[DFT (r2SCAN)] Tm2O3 (space group Ia-3): ΔE_f = -4.01 eV atom⁻¹ [measured: formation enthalpy -1889 kJ/mol (powder, 298 K, combustion calorimetry)]